Q: What does AM05 give for AlB2-type ZrB2 [P6/mmm]?
A: The volume is 10.0 Å^3/atom.
Measurements on it find a volume of 10.18 Å³/atom (diffraction).

Q: What does DFT (PBEsol) give for Mn₃Ni₃Sn₂ [Amm2] ((001)-plane biaxial strain: +2.4%)?
A: The volume is 13.4 Å^3/atom.

Q: What does DFT (LDA) give for ScGaN2 [Cm] (-0.75% biaxial strain in the (001) plane)?
A: The volume is 12.0 Å^3/atom.

Q: What does DFT (PBE) give for InSc₂N₃ [P-3m1] ((0001)-plane biaxial strain: +0.8%)?
A: The volume is 12.1 Å^3/atom.